Mg3ZnS3Se in Pmm2, (001) plane strained biaxially by -1% by GGA-PBEsol (remark: without LO-TO splitting) => highest phonon wavenumber at q = 0 (without LO–TO splitting) 356 cm^-1
Si2CGe in R3m, (0001) plane strained biaxially by -1.6% by GGA-PBE => mean density of states in a window of roughly ±0.2 eV centred on EF 0.227 states/eV per atom, mean in-plane stress σ∥ (positive = tensile) -0.736 GPa
LiAgF4 in P2_1/c by PET-MAD-S 1.6+D3(BJ) (machine-learned potential) => V/N 13 Å³/atom
ordered LiCl0.5I0.5 in R-3m, (10-10) plane strained biaxially by -3.6% by DFT-LDA => lowest ω_opt(Γ) (< 0 if imaginary) 67.87 cm^-1, average high-frequency dielectric constant 4.039
rutile MgF2, uniaxially strained by -4.5% along [100] by PBE+D3 => elastic strain energy 5.296 meV/atom, stress along the uniaxial loading direction (positive for tension) -2.997 GPa
Rb2NaScF6 in Fm-3m by GGA-PBEsol => calculated band-gap energy 7.1 eV
ScInN2 in R-3m by rev-vdW-DF2 => lowest ω_opt(Γ) (< 0 if imaginary) 127.0 cm^-1
NbSi3C4 in P3m1 by GFN1-xTB (tight binding) => mean density of states in a window of roughly ±0.2 eV centred on EF 0.542 states/eV per atom
Sn2CSi5 in P-42m by GGA-PBEsol => formation enthalpy 0.4 eV per atom
Pt2Cu3 in R-3m, (11-20) plane strained biaxially by +1% by GGA-PBE => unit-cell parameter c 32.61 angstrom, ρ_calc 13.96 g/cm³, mean nearest-neighbour (NN) spacing 2.603 angstrom, shortest Cu–neighbor distance in the first coordination shell 2.556 angstrom, longest Cu bond length in the first coordination shell 2.720 angstrom
Cd2SnGeO6 in R3 by GGA-PBEsol => calculated direct gap Eg,dir 1.095 eV
α-LiAlO2 in R-3m, +2.4% (0001) biaxial strain, out-of-plane dimension fixed by GGA-PBE => calculated direct gap Eg,dir 5.637 eV
scotlandite (PbSO3) by HSE06@PBE => calculated band-gap energy 4.4 eV
Pb2GeSiO8 in I-4 by r2SCAN meta-GGA => formation enthalpy -1.6 eV per atom
Ge2VSbSe5 in P3m1 by rev-vdW-DF2 => ρ_calc 5.722 g/cm³, mean nearest-neighbour (NN) spacing 2.696 angstrom, a-axis length 3.907 angstrom, unit-cell parameter c 15.65 angstrom, first-shell ⟨d⟩ at the Se site 2.747 angstrom
CuPt-ordered GaP0.5As0.5 by GFN1-xTB (tight binding) => shear modulus (VRH average) 34.09 GPa, VRH Young's modulus 86.64 GPa, single-crystal elastic constant C11 114.6 GPa, single-crystal elastic constant C12 41.71 GPa, single-crystal elastic constant C13 33.46 GPa, single-crystal elastic constant C33 120.5 GPa
Cd3Se2Te in Cmc21, -3.6% uniaxial strain along [100] by HSE06@PBE => calculated direct gap Eg,dir 1.324 eV
HfGeSi2O8 in I-4m2 by GGA-PBEsol => electron effective mass 0.37 m_0
Pd by DFT-LDA => B0 226 GPa [experimental value: bulk modulus = 193.1 GPa (fcc, 298 K, derived from single-crystal elastic constants)]
Mo3ReS8 in P-6m2 by r2SCAN meta-GGA => mean density of states in a window of roughly ±0.4 eV centred on EF 0.245 states/eV per atom
Hf2ZrC3 in I4/mmm by GGA-PBEsol => formation enthalpy -1.0 eV per atom
HfTiSi2O8 in I-4m2, (001) plane strained biaxially by +2.4% by GGA-PBE => V/N 11 Å³/atom
CuAu-type NiPt, antiferromagnetic order between adjacent (110) planes by GGA-PBEsol => ρ_calc 16.54 g/cm³, mean nearest-neighbour (NN) spacing 2.595 angstrom
tetragonal SrTiO3 by mBJ (remark: doubtful) => electron effective mass 0.83 m_0 [experimental value: electron mass = 1.5 m_e (single crystal, quantum oscillations)]
Fe3Ni2 in C2/m by GGA-PBEsol => net magnetization 1.8 μ_B/atom [experimental value: Fe0.6Ni0.4 (alloy, Fm-3m): saturation moment per atom = 1.8 μB (experimental value quoted from Swartzendruber et al.)]
BiTeCl in P6_3mc, uniaxially strained by +0.75% along [0001] by rVV10 (remark: without LO-TO splitting) => highest phonon wavenumber at q = 0 (without LO–TO splitting) 186 cm^-1
Cu3GaN in Pm-3m by GGA-PBEsol => V/N 12 Å³/atom
L12 Ni3Fe, (001) plane strained biaxially by -1% by MACE-MPA-0 (machine-learned potential) => elastic strain energy 2.160 meV/atom, mean in-plane stress σ∥ (positive = tensile) -3.182 GPa
InGa2P3 in I-4m2, uniaxial [100] strain of -3.6%, laterally clamped by r2SCAN meta-GGA (remark: doubtful) => electron effective mass 0.35 m_0
Ca2ZrTeO6 in C2/m by GGA-PBE => V/N 14 Å³/atom
Li2BiVS6 in R-3 by PET-OMat-S (machine-learned potential) => formation enthalpy -0.5 eV per atom
WS2, two-dimensional structure by DFT-LDA => WF 5.1 eV